{"formula": "Ag6AsPS6", "sg": "R3, no. 146", "xc": "vdW-DF2", "volume [Å³/atom]": 24.9}
{"formula": "Pd8Al", "sg": "I4/mmm, no. 139", "case": "under 6 GPa pressure", "xc": "MACE-MPA-0 (machine-learned potential)", "volume [Å³/atom]": 14.7}
{"formula": "Rb2PdPtO4", "sg": "C2, no. 5", "case": "ordered, space group C2", "xc": "PBEsol", "remark": "doubtful: it relaxed to a cell whose proportions differ from the given one's by over 8%", "volume [Å³/atom]": 21.4}
{"formula": "LuVPO", "sg": "Pmma, no. 51", "case": "(100)-plane biaxial strain: -1%", "xc": "MACE-MPA-0+D3(BJ) (machine-learned potential)", "volume [Å³/atom]": 16.4}
{"formula": "Sn3Si3N8", "sg": "C2", "case": "+1.5% uniaxial strain along [001]", "xc": "HSE06", "volume [Å³/atom]": 12.0}
{"formula": "Mo4Cu3", "sg": "Fmmm", "case": "+3.6% uniaxial strain along [001]", "xc": "PET-OMAD-S (machine-learned potential)", "volume [Å³/atom]": 13.9}
{"formula": "C18H8N4O2", "sg": "C2/m, no. 12", "case": "under 1 GPa pressure", "xc": "HSE06+D3(BJ)", "volume [Å³/atom]": 9.2, "measured": "C18H8N4O2 (C2/m) at ambient pressure: volume 10.04 Å³/atom (296 K, diffraction)"}
{"formula": "CsCl-type titanium aluminide", "xc": "MACE-MPA-0 (machine-learned potential)", "volume [Å³/atom]": 16.4}
{"formula": "Ti4CrCN4", "sg": "I4mm, no. 107", "xc": "SevenNet-l3i5 (machine-learned potential)", "volume [Å³/atom]": 9.6}
{"formula": "InGaB4As6", "sg": "Cm, no. 8", "case": "ε_[001] = -1%, uniaxial", "xc": "PBEsol", "volume [Å³/atom]": 16.8}
{"formula": "NaScO2", "sg": "R-3m, no. 166", "xc": "r2SCAN+D3(BJ)", "volume [Å³/atom]": 14.0, "measured": "volume 11.77 Å³/atom (diffraction)"}
{"formula": "Pd2Si (palladium silicide)", "sg": "P6_3/mmc, no. 194", "xc": "PET-OMat-S (machine-learned potential)", "volume [Å³/atom]": 14.4, "measured": "Pd2Si (P-62m): volume 13.94 Å³/atom (diffraction)"}
{"formula": "InGaP2", "sg": "P3m1, no. 156", "case": "(0001)-plane biaxial strain: -3%", "xc": "HSE06", "volume [Å³/atom]": 21.9}
{"formula": "ScMoN2", "sg": "R-3m, no. 166", "xc": "PET-OMAD-S (machine-learned potential)", "volume [Å³/atom]": 10.3}
{"formula": "WV2C", "sg": "Cmcm, no. 63", "xc": "r2SCAN", "volume [Å³/atom]": 11.3}
{"formula": "Sc2Au4Cd3", "sg": "P-3m1, no. 164", "xc": "r2SCAN", "volume [Å³/atom]": 19.2}
{"formula": "MgLi2SiS4", "sg": "C2, no. 5", "xc": "PET-MAD-S 1.6 (machine-learned potential)", "volume [Å³/atom]": 20.3}
{"formula": "Zn4TeSSe2", "sg": "Cm, no. 8", "case": "ε_[010] = +2.4%, uniaxial", "xc": "PBEsol", "volume [Å³/atom]": 23.0}
{"formula": "SrAuO2", "sg": "P4/mmm, no. 123", "xc": "PBEsol", "volume [Å³/atom]": 14.8}
{"formula": "WNiRu", "sg": "Cmmm, no. 65", "xc": "SG4", "volume [Å³/atom]": 13.2}
{"formula": "AlCo3", "sg": "Pm-3m, no. 221", "case": "(001)-plane biaxial strain: +1.5%", "xc": "SCAN", "volume [Å³/atom]": 11.6}
{"formula": "KCN5O2", "sg": "Cc, no. 9", "xc": "HSE06", "volume [Å³/atom]": 14.7}
{"formula": "AuS (gold monosulfide)", "sg": "P2_1/c, no. 14", "xc": "AM05", "remark": "doubtful: it relaxed to a cell whose proportions differ from the given one's by over 8%", "volume [Å³/atom]": 19.3}
{"formula": "NaBaLaBr6", "sg": "P3, no. 143", "xc": "HSE06", "volume [Å³/atom]": 30.9}